RbK4CuO2S in P4/mmm | MACE-MPA-0 (machine-learned potential) (remark: without LO-TO splitting) | ω_max(Γ): 624 cm^-1
WC-type NbN in P-6m2, +3% shear strain between [11-20] and [1-100] | DFT-PBEsol (remark: without LO-TO splitting) | ω_max(Γ): 546 cm^-1
rock-salt PbSe, uniaxial strain ε = -3.6% along [111] | N12 (remark: without LO-TO splitting) | ω_max(Γ): 43 cm^-1 [expt.: unstrained PbSe (NaCl type, Fm-3m): zone-centre TO phonon = 44 cm⁻¹ (77 K)]
Zr3S2Se4 in P-3m1, -2% (0001) biaxial strain | GFN1-xTB (tight binding) (remark: doubtful: it relaxed to a cell whose proportions differ from the given one's by over 8%; without LO-TO splitting) | ω_max(Γ): 282 cm^-1
w-BN in P63mc, +3.38% shear strain between [1-100] and [11-20] | DFT-r2SCAN (remark: without LO-TO splitting) | ω_max(Γ): 1148 cm^-1 [expt.: unstrained BN (hexagonal, P63/mmc): highest zone-centre phonon = 1370 cm⁻¹ (Lorentz oscillator parameters from literature infrared data)]
NbPt2 in Immm | rev-vdW-DF2 (remark: without LO-TO splitting) | ω_max(Γ): 197 cm^-1
Zr2WAu in Fm-3m | HSE12s (remark: without LO-TO splitting) | ω_max(Γ): 203 cm^-1
Ta2ZrSi6 in C222 | PET-OMat-S (machine-learned potential) (remark: without LO-TO splitting) | ω_max(Γ): 383 cm^-1
InTe in R3m | rVV10 (remark: without LO-TO splitting) | ω_max(Γ): 190 cm^-1
CaAuZn2Sn in I4mm | MACE-MPA-0 (machine-learned potential) (remark: without LO-TO splitting) | ω_max(Γ): 151 cm^-1
Al3Au2Zn in P4/mmm | DFT-PBEsol (remark: without LO-TO splitting) | ω_max(Γ): 347 cm^-1
ordered HgSe0.25Te0.75 in I-42m, cell parameters taken from Cd4SeTe3 | DFT-PBEsol (remark: without LO-TO splitting) | ω_max(Γ): 161 cm^-1